Hf2Mn4Al3 (P-3m1), on the lattice of Ti2Mn4Al3 / DFT-PBEsol / mean distance to the closest neighbouring atom 2.399 angstrom / ⟨d⟩ from the Hf site to its 14 NNs 2.723 angstrom
C3H12GaN (R3m), at p = 6 GPa / BEEF-vdW / average volume per atom 8 Å³ per atom; vs experiment: C3H12GaN (R3m) at ambient pressure: volume = 9.78 Å³/atom (150 K, diffraction)
Hf3Ti3Ni4Zn2 (I4mm), I4mm ordering, 44% unlike pairs / PET-OMat-S (machine-learned potential) / heat of formation -0.3 eV per atom
LaAlTiO5 (C2/c), -3% biaxial strain in the (001) plane / hybrid DFT (HSE06) / lattice constant a 6.641 angstrom / b 8.673 angstrom / c-axis lattice parameter 7.162 angstrom / density 5.085 g/cm³ / mean distance to the closest neighbouring atom 1.868 angstrom / shortest La nearest-neighbour distance 2.279 angstrom
Hg2ZnTe3 (I4/mmm) / HSEsol / N(E) within ~0.2 eV of EF 0.357 states/eV per atom
VCo6Ge6 (P6/mmm), in the unit cell of HfCo6Ge6 / r²SCAN+rVV10 / magnetic moment per atom 0.6 μ_B/atom
LiTiIrSn (F-43m), in the unit cell of LiHfIrSn / DFT-PBEsol / hole effective mass (harmonic mean over directions) 0.834 mₑ / polycrystalline shear modulus in the Voigt-Reuss-Hill approximation 58.24 GPa / polycrystalline Young's modulus (Hill) 149.1 GPa / elastic modulus C11 164.8 GPa / elastic modulus C12 87.13 GPa
TaNiPt (C2/m), at 3 GPa / DFT-PBEsol / average volume per atom 14 Å³ per atom
CoIr3 (Pm-3m), +2.4% biaxial strain in the (001) plane, other dimensions held / SCAN+rVV10 / N(E) within ~0.2 eV of EF 1.336 states/eV per atom / average band velocity magnitude at EF 4.138 10⁵ m/s / energy relative to the unstrained structure 39.97 meV atom⁻¹ / ⟨σ∥⟩ (tension positive) 19.08 GPa
CdIn3Ir4Rh4Al4 (P-43m) / DFT (LDA) / theoretical bandgap energy 0.0 eV
SnZrMoSe6 (P3m1) / rVV10 / N(E) within ~0.2 eV of EF 0.300 states/eV per atom
Cs2NaCoC6N6 (Fm-3m), +2.4% (001) biaxial strain / PBEsol+DMFT / largest persistent d-electron local moment in the paramagnet 0.047 μB / largest equal-time local magnetic moment of any d shell 1.255 μB
Co2Pt2Ni3 (R3m) / MACE-MPA-0 (machine-learned potential) (remark: without LO-TO splitting) / highest phonon wavenumber at q = 0 (without LO–TO splitting) 251 1/cm
SrLa2Te2F4 (I4/mmm) / PBEsol+D3 / electron band mass 0.47 mₑ
NiSi2 (nickel disilicide) (Fm-3m) / DFT-PBEsol / bulk modulus K 158 GPa
Ni2AgCu2Al5 (C2/m) / EAM (force field) (remark: doubtful: it relaxed to a cell whose proportions differ from the given one's by over 8%) / polycrystalline shear modulus in the Voigt-Reuss-Hill approximation 10.89 GPa / polycrystalline Young's modulus (Hill) 31.34 GPa / νH 0.439 / longitudinal wave speed cL in a polycrystal 4.439 km/s / isotropic aggregate VS 1.464 km/s / Debye temperature derived from elastic moduli 197.1 K
Mg6SSeTe4 (P3m1) / DFT (r2SCAN) / theoretical bandgap energy 2.4 eV
CO2 (carbon dioxide) (Pnma) / DD-RSH-CAM / theoretical smallest direct gap 12.41 eV
Cs5AuAs2 (R-3m) / MACE-MPA-0 (machine-learned potential) / average volume per atom 41 Å³ per atom
Rb2InGaAs2O (Cm), at p = 4 GPa / r²SCAN-L / theoretical smallest direct gap 1.518 eV
HfGe2 (hafnium digermanide) (P6/mmm) / DFT (r2SCAN) / N(E) within ~0.2 eV of EF 0.486 states/eV per atom / average band velocity magnitude at EF 7.686 10⁵ m/s / energy per atom referenced to the Cmcm structure 588.6 meV atom⁻¹
Ta4Co5P5 (I-4), at 4 GPa / PET-OMat-S (machine-learned potential) / average volume per atom 15 Å³ per atom
ZrTe2 (zirconium(IV) telluride) (P6_3mc) / HSE06+D3(BJ) / average volume per atom 28 Å³ per atom
Cs3Na3P2 (P3m1) / hybrid DFT (HSE06) / density 2.845 g/cm³ / mean distance to the closest neighbouring atom 3.164 angstrom / lattice constant a 5.059 angstrom / mean first-shell distance at the P site 3.242 angstrom
RuGaO4 (P2_1/c) / DFT-PBEsol (remark: doubtful) / average volume per atom 10 Å³ per atom
PAs3Te6 (P2_1/m) / PET-MAD-S 1.6 (machine-learned potential) / polycrystalline shear modulus in the Voigt-Reuss-Hill approximation 6.33 GPa / polycrystalline Young's modulus (Hill) 16.41 GPa / νH 0.296 / longitudinal wave speed cL in a polycrystal 2.025 km/s / isotropic aggregate VS 1.091 km/s / Debye temperature derived from elastic moduli 114.3 K
Nb2MoTe6 (C2/m) / r²SCAN+D3(BJ) / heat of formation -0.4 eV per atom
K2TlNbO4 (I-42m) / hybrid DFT (HSE06) / density 4.423 g/cm³ / mean distance to the closest neighbouring atom 2.187 angstrom / lattice constant a 6.723 angstrom / c-axis lattice parameter 7.300 angstrom / ⟨d⟩ from the K site to its 4 NNs 2.642 angstrom
Ti3AlN (Pm-3m), +2.4% uniaxial strain along [001] / DFT-PBEsol / average volume per atom 14 Å³ per atom
K2BaMnV2O8 (P-3m1), +2% biaxial strain in the (11-20) plane, other dimensions held / DFT (r2SCAN) / theoretical bandgap energy 2.3 eV
NiAl3 (nickel trialuminide) (Pmmm), +1.6% (001) biaxial strain / DFT (r2SCAN) / lattice constant a 2.828 angstrom / b 3.685 angstrom / c-axis lattice parameter 5.341 angstrom / density 4.167 g/cm³ / mean distance to the closest neighbouring atom 2.598 angstrom / shortest Ni nearest-neighbour distance 2.646 angstrom; vs experiment: unstrained NiAl3 (ε, Pnma): density = 3.95 g/cm³
Ca5B3O9F (Cm), strained +2.25% in shear between [100] and [010] / hybrid DFT (HSE06) / theoretical smallest direct gap 6.020 eV / median ħω of optical transitions 12.40 eV